crystal, space group, case, method, result, measured
IrLaO4, P2_1/c, "(001)-oriented surface, 11.1 Å thick layer", BLYP, work function 3.77 eV, -
NbCa2N3, C2/c, -, GGA-PBEsol, electron effective mass 0.49 electron masses, -
NaCl-type SnTe, -, -, r²SCAN, volume 32.4 Å³ per atom, volume = 31.55 Å³/atom (diffraction)
Ga5NP4, Imm2, "(100)-oriented surface, 7.4 Å thick layer", GGA-PBEsol, surface energy 0.80 J/m², -